Calculated properties

Ti$_2$AgCuAl$_2$ [P$\bar{6}$m2] by MACE-MPA-0 (machine-learned potential) (remark: without LO-TO splitting) => highest optical phonon frequency at Γ 335 cm⁻¹
ordered Hf$_{0.5}$Ti$_{0.5}$S$_2$ [P$\bar{3}$m1], (0001) biaxial strain, ε$_∥$ = +3.6%, ε$_⊥$ = 0 by r2SCAN+D3(BJ) => mean distance to the closest neighbouring atom 2.510 Å, shortest bond length from Hf to its first coordination sphere 2.542 Å, longest Hf–X distance (X = first-shell neighbor) 2.542 Å
Zn$_2$CdHgS$_3$Se [Pm] by HSE06 => cell volume per atom 23.5 Å3/atom
CaZn$_3$S$_2$Se$_2$ [R3m] by MS0 => cell volume per atom 23.8 Å3/atom
CsLuSTe [R3m] by r²SCAN => calculated lowest direct band-gap energy E$_{dir}$ 2.104 eV
Lu2S3 [Pnma] by HSE06+D3(BJ) => calculated lowest direct band-gap energy E$_{dir}$ 1.309 eV
Sn2PtS3Se3 [P3m1], +2.4% uniaxial strain along [0001] by r2SCAN+D3(BJ) => ⟨ε$_⊥$⟩ -0.190 %
PdCu$_2$Sn$_4$ [R$\bar{3}$m] by SevenNet-0 (machine-learned potential) => cell volume per atom 21.2 Å3/atom
Cu$_2$InAlTe$_4$ [I$\bar{4}$2m] by PBEsol => C$_{13}$ 44.82 GPa, C$_{33}$ 75.24 GPa, C$_{44}$ 31.08 GPa, ν$_{VRH}$ 0.315, v$_L$ (polycrystal) 3.851 km s⁻¹, transverse wave speed c$_T$ in a polycrystalline solid 2.001 km s⁻¹
Cs$_2$PbZn$_2$Se$_4$ [C2/m] by TASK => CBM effective mass 0.42 m₀
Re$_4$S$_4$Te$_3$Se [R3m], ε$_{biax}$ = -0.5% in the (0001) plane by PET-OMat-S (machine-learned potential) (remark: without LO-TO splitting) => highest optical phonon frequency at Γ 439 cm⁻¹
ordered SnS$_{1.5}$Te$_{0.5}$ [Pm] by HSE06+D3(BJ) => cell volume per atom 24.4 Å3/atom
TaNbWSi6 [P2] by PBEsol => E$_f$ -0.54 eV atom⁻¹
Rb$_2$PdF$_2$Br$_2$ [Pmm2] by PET-MAD-S 1.6 (machine-learned potential) => E$_f$ -1.92 eV atom⁻¹
SnNb$_2$O$_6$ [C2/c], ε$_{biax}$ = -1.5% in the (001) plane by r²SCAN => lattice parameter a 16.91 Å, lattice constant b 4.818 Å, unit-cell parameter c 5.653 Å, theoretical density 5.777 g cm⁻³, mean distance to the closest neighbouring atom 1.904 Å, shortest bond length from Sn to its first coordination sphere 2.146 Å [lab value: SnNb2O6 (C2/c): a = 17.12 Å (film, 20 nm, X-ray diffraction, on the paper's own axes)]
Ca2AlIn3O8 [Pm] by r2SCAN+D4 => calculated band gap 2.98 eV